Computed values

Compound; Symmetry; Functional; Remark; Formation energy from the elements [eV atom⁻¹]; lab value
monoclinic Ca3PF3; P21/m, no. 11; r2SCAN; -; -3.1; -
Li3PO4; P-43m; SCAN+rVV10; -; -2.5; Li3PO4 (Pmn21): formation enthalpy -2096 kJ/mol (powder, 298.15 K, evaluated thermochemical data)
orthorhombic CuGe2P3; Imm2, no. 44; r2SCAN; -; -0.1; -
orthorhombic IrAl2; Immm, no. 71; r²SCAN-L; -; -0.8; -
HfZr2GeC4; P3m1; LAK; doubtful: it includes the strain energy of another functional's geometry; -0.2; -
tetragonal ZrFeNiSi2; I-4m2, no. 119; LDA; doubtful: it includes the strain energy of another functional's geometry; -0.8; -
hexagonal SrAuAs; P63/mmc, no. 194; r2SCAN; -; -1.1; -
monoclinic CuSeO3; P21/m, no. 11; HSE06; doubtful: it includes the strain energy of another functional's geometry; -0.4; CuSeO3 (phase not stated): formation enthalpy -386.9 kJ/mol, or -0.80199 eV/atom (single crystal, 298.15 K, solution calorimetry)
tetragonal ScHfSb; P4/nmm, no. 129; PBEsol; -; -0.7; -
tetragonal MgNi2In; P4/mmm, no. 123; HSE06; -; -0.2; -
monoclinic Li2ZnSiS2Te2; C2, no. 5; r²SCAN+SOC; -; -0.9; -
In5N4As; Imm2; LDA; doubtful: it includes the strain energy of another functional's geometry; -0.2; -